LiC [Immm, #71], H_i[0] defect, (001) biaxial strain ε = -1.2%, 32-atom cell, Li-rich limit by DFT (r2SCAN) (remark: doubtful: it includes the strain energy of another functional's geometry) → E_form 1.36 eV
gamma-TeO2 by SevenNet-0+D3(BJ) (machine-learned potential) → atomic volume 15.2 Å^3/atom [expt.: volume 15.23 Å³/atom (diffraction)]
WC-type NbN [P-6m2], (11-20) surface, 10.3 Å film by PET-OMAD-S (machine-learned potential) → surface energy per unit area 2.81 J/m^2
Mg4Se3Te [Cm, #8], (0 1 0) surface, 10.7 Å slab by DFT-PBEsol → electron affinity 3.52 eV
Hf2S3Se [Cm, #8] by PET-OMAD-S+D3(BJ) (machine-learned potential) → modulus of rigidity (Hill average) 32.77 GPa, VRH Young's modulus 79.48 GPa, polycrystalline Poisson's ratio ν (Hill average) 0.213
SiO2 [P-1, #2], V_Si[0] defect (site 1 of 2), periodic cell with 36 atoms by AM05 (remark: doubtful: differences from other cells or methods may come from unequal k-meshes, smearings or other settings) → largest local magnetic moment (spin contribution) 0.903 Bohr magnetons
Al2PCl [Pmn2_1, #31], 2D form, number of layers: 2 by RPBE+D3 → VBM depth below vacuum 6.02 eV
CsHg2 [Fd-3m, #227], V_Cs[0] defect, periodic cell with 24 atoms by DFT-PBE (remark: doubtful) → density of states within about 0.4 eV of the Fermi energy 0.636 states/eV per atom